Computed values

compound & space group & system & experiment & functional & remark & resistivity at 300 K [μΩ cm] \\
\hline
NbTiSi4 & Amm2 & - & - & PBEsol & - & 30.3 \\
orthorhombic intermetallic TaRu$_3$RhAl$_3$ & Amm2 & - & - & r2SCAN & - & 10.8 \\
tetragonal intermetallic LuTa$_2$Ru$_3$ & P4/mmm & - & - & PBEsol & - & 56.9 \\
PtCu & Cmcm & - & - & r2SCAN & - & 9.9 \\
hexagonal intermetallic WCu$_5$ & P$\bar{6}$2m & - & - & r2SCAN & - & 25.8 \\
KNi2Se2 & I4/mmm & at 12 GPa & KNi2Se2 (I4/mmm) at ambient pressure: resistivity 350 μΩ cm (polycrystal, 295 K) & PBEsol & - & 73.4 \\
tetragonal intermetallic HfMo$_3$ & P4/mmm & - & - & PBEsol & - & 6.1 \\
BaAuGe3 & I4mm & on the lattice of BaIrGe3 & - & PBEsol & - & 13.4 \\
orthorhombic zirconium niobium nitride (ZrNbN$_2$) & Pmma & cell parameters taken from TaNbN$_2$ & - & r2SCAN & - & 22.1 \\
orthorhombic Mo$_4$SiCN$_2$ & Pmm2 & - & - & r2SCAN & - & 31.3 \\
trigonal zirconium niobium aluminum carbide (ZrNbAlC) & P$\bar{3}$m1 & - & - & r2SCAN & - & 38.8 \\
trigonal zirconium palladium telluride (ZrPdTe$_4$) & P$\bar{3}$m1 & - & - & r2SCAN & doubtful & 65.3 \\
orthorhombic PtPdGeSi & Pmn2$_1$ & - & - & r2SCAN & - & 22.4 \\
monoclinic intermetallic TaW$_2$Mo & Pm & - & - & r2SCAN & - & 4.4 \\
trigonal intermetallic Ba$_2$SrIn$_2$ & P$\bar{3}$m1 & - & - & PBEsol & doubtful & 107.1 \\
SrPtAs & P63/mmc & - & - & r2SCAN & - & 50.6 \\